{"formula": "Hf3TaC4", "sg": "R-3m, rhombohedral", "xc": "DFT-PBEsol", "electron-phonon resistivity at 300 K [μΩ cm]": 18.9}
{"formula": "Ti2ZnC", "sg": "P63/mmc, hexagonal", "xc": "DFT-r2SCAN", "electron-phonon resistivity at 300 K [μΩ cm]": 28.5}
{"formula": "CaCdN", "sg": "P4/nmm", "xc": "DFT-PBEsol", "electron-phonon resistivity at 300 K [μΩ cm]": 16.5}
{"formula": "Pa4Co4InSn3", "sg": "P-43m, cubic", "xc": "DFT-r2SCAN", "electron-phonon resistivity at 300 K [μΩ cm]": 126.2}
{"formula": "LiYIn2", "sg": "Cmcm", "xc": "DFT-r2SCAN", "electron-phonon resistivity at 300 K [μΩ cm]": 24.7}
{"formula": "BaHg3", "sg": "P63/mmc, hexagonal", "xc": "DFT-r2SCAN", "electron-phonon resistivity at 300 K [μΩ cm]": 69.4}
{"formula": "NbSiSb", "sg": "P4/nmm, tetragonal", "xc": "DFT-PBEsol", "electron-phonon resistivity at 300 K [μΩ cm]": 18.1}
{"formula": "ZrCuGe", "sg": "I4/mmm, tetragonal", "xc": "DFT-PBEsol", "electron-phonon resistivity at 300 K [μΩ cm]": 13.3}
{"formula": "PdTe", "sg": "R3m, rhombohedral", "xc": "DFT-r2SCAN", "electron-phonon resistivity at 300 K [μΩ cm]": 33.2, "lab value": "PdTe (NiAs-type hexagonal, P63/mmc): resistivity = 61.7 μΩ cm (single crystal, 300 K, four-probe resistivity)"}
{"formula": "La2SnSbTe2", "sg": "P-4m2", "xc": "DFT-PBEsol", "electron-phonon resistivity at 300 K [μΩ cm]": 51.2}
{"formula": "L12 NbRu3", "sg": "Pm-3m, cubic", "xc": "DFT-PBEsol", "electron-phonon resistivity at 300 K [μΩ cm]": 12.2}
{"formula": "HfTi2InB2", "sg": "R3m", "xc": "DFT-PBEsol", "electron-phonon resistivity at 300 K [μΩ cm]": 45.1}
{"formula": "RhPdBe2", "sg": "Cmmm, orthorhombic", "xc": "DFT-r2SCAN", "electron-phonon resistivity at 300 K [μΩ cm]": 4.9}
{"formula": "Hf2BeSiTe", "sg": "P-6m2, hexagonal", "xc": "DFT-r2SCAN", "electron-phonon resistivity at 300 K [μΩ cm]": 19.7}
{"formula": "CsYHg4", "sg": "P6/mmm, hexagonal", "xc": "DFT-r2SCAN", "electron-phonon resistivity at 300 K [μΩ cm]": 93.3}
{"formula": "ThAlSi2", "sg": "P-3m1", "xc": "DFT-PBEsol", "electron-phonon resistivity at 300 K [μΩ cm]": 23.1}
{"formula": "PdAg2Cd", "sg": "I4/mmm, tetragonal", "xc": "DFT-PBEsol", "electron-phonon resistivity at 300 K [μΩ cm]": 2.8}
{"formula": "Zr2GeSb3", "sg": "P-4m2, tetragonal", "xc": "DFT-r2SCAN", "electron-phonon resistivity at 300 K [μΩ cm]": 36.7}
{"formula": "Ac2Ir2I", "sg": "P63/mmc, hexagonal", "xc": "DFT-r2SCAN", "electron-phonon resistivity at 300 K [μΩ cm]": 167.8}
{"formula": "antiperovskite La3AlN", "xc": "DFT-r2SCAN", "electron-phonon resistivity at 300 K [μΩ cm]": 40.9}
{"formula": "Ca2MgAg3", "sg": "R-3m, rhombohedral", "xc": "DFT-PBEsol", "electron-phonon resistivity at 300 K [μΩ cm]": 10.1}
{"formula": "NaCa3Cd4", "sg": "P4/mmm, tetragonal", "xc": "DFT-PBEsol", "electron-phonon resistivity at 300 K [μΩ cm]": 22.2}
{"formula": "CaMg2Si2", "sg": "P4/mmm, tetragonal", "xc": "DFT-PBEsol", "electron-phonon resistivity at 300 K [μΩ cm]": 11.1}
{"formula": "Lu2CdZn", "sg": "Fm-3m, cubic", "xc": "DFT-r2SCAN", "electron-phonon resistivity at 300 K [μΩ cm]": 17.6}